CaLaNi₂Si₄ [Amm2, #38], under biaxial strain of +3% in the (100) plane | DFT (r2SCAN) | volume 18.1 Å³ per atom
Rb₂AcYSe₄ [P2/m, #10] | DFT (r2SCAN) | volume 33.7 Å³ per atom
YTi₂N₃ [I4/mmm, #139], at p = 3 GPa | DFT (LDA) | volume 10.6 Å³ per atom
VTaP₂ [Imm2, #44] | DFT (PBEsol) | volume 14.2 Å³ per atom
Ni₂AuSi [P4/mmm, #123] | HISS | volume 12.2 Å³ per atom
wurtzite zinc monoselenide | DFT (r2SCAN) | volume 22.7 Å³ per atom [experimental value: volume 22.39 Å³/atom (diffraction)]
Sc₂RuAl [Fm-3m, #225] | DFT (PBEsol) | volume 17.3 Å³ per atom
post-perovskite magnesium metagermanate [Cmcm, #63] | rigid-ion Morse (force field) | volume 9.4 Å³ per atom [experimental value: MgGeO3 (C2/c): volume 10.88 Å³/atom (293 K, diffraction)]
HgZn₂SeTe₂ [P2, #3] | Stillinger-Weber (force field) (remark: doubtful: it relaxed to a cell whose proportions differ from the given one's by over 8%) | volume 26.4 Å³ per atom
Ge₂Sn₃ [R3m, #160], under biaxial strain of +4.5% in the (0001) plane | LC-ωPBE | volume 30.0 Å³ per atom
Ir₄Ga₃Al [P4/mmm, #123] | r2SCAN-L | volume 14.0 Å³ per atom
cubic Mn₂FeGa, under biaxial strain of -1% in the (001) plane | DFT (PBEsol) (remark: doubtful) | volume 11.3 Å³ per atom
Pt₅Ga [P-62m, #189] | optB86b-vdW | volume 15.3 Å³ per atom
Nb₄Mn [I4/m, #87], under biaxial strain of +3% in the (001) plane | r2SCAN+rVV10 | volume 16.9 Å³ per atom
In₂Ga₃As₄Sb [R3m, #160] | DFT (LDA) | volume 25.5 Å³ per atom
In5N2AsSb2 [Cm] | hybrid DFT (HSE06) | volume 24.4 Å³ per atom
K₂SrTa₂O₇ [I4/mmm, #139], at p = 9 GPa | DFT (PBEsol) | volume 13.3 Å³ per atom [experimental value: K2SrTa2O7 (I4/mmm) at ambient pressure: volume 14.42 Å³/atom (diffraction)]
Mg₃CdHg₂Te₆ [C2/m, #12] | DFT (PBEsol) | volume 35.4 Å³ per atom
Sn3NO4F3 [R3] | PET-OMAD-S (machine-learned potential) | volume 17.1 Å³ per atom
TaPd₂Al [P4/mmm, #123], under biaxial strain of -1% in the (001) plane | HISS+SOC | volume 14.9 Å³ per atom
Mg₂Hg₂S₃Se [R3m, #160], under biaxial strain of -3% in the (11-20) plane | MACE-MPA-0 (machine-learned potential) | volume 25.3 Å³ per atom
Nb8AlGaGe2 [P422] | AM05 | volume 16.8 Å³ per atom
HfMoGe [Pnma, #62], uniaxial [010] strain of +1% | SevenNet-l3i5 (machine-learned potential) | volume 17.3 Å³ per atom
Al3N2P [I-4m2] | N12 | volume 12.7 Å³ per atom
ZrSi2-type hafnium digermanide, uniaxial [001] strain of -2% | DFT (PBEsol) | volume 17.3 Å³ per atom [experimental value: unstrained HfGe2 (Cmcm): volume 18.03 Å³/atom (diffraction)]
BeAg₂SiSe₄ [I-4, #82] | DFT (r2SCAN) | volume 22.3 Å³ per atom
LiNaSO₄ [I-4, #82] | r2SCAN+D3(BJ) | volume 13.2 Å³ per atom [experimental value: LiNaSO4 (P31c): volume 11.83 Å³/atom (296 K, diffraction)]
3R-tantalum(IV) selenide [R3m, #160], at p = 6 GPa | r2SCAN+D3(BJ) | volume 20.0 Å³ per atom [experimental value: TaSe2 (P63/mmc) at ambient pressure: volume 21.67 Å³/atom (diffraction)]
H2BiSbS4 [Cm] | vdW-DF3-opt1 | volume 22.3 Å³ per atom
Rh2CuGa [Fm-3m] | PET-OMAD-S (machine-learned potential) | volume 12.9 Å³ per atom
SbSO [I4/mmm, #139], uniaxial [110] strain of +2% | PET-MAD-S 1.6 (machine-learned potential) | volume 17.7 Å³ per atom
LiAsF₆ (lithium hexafluoroarsenate(V)) [R-3, #148] | DFT (PBEsol) (remark: doubtful) | volume 12.3 Å³ per atom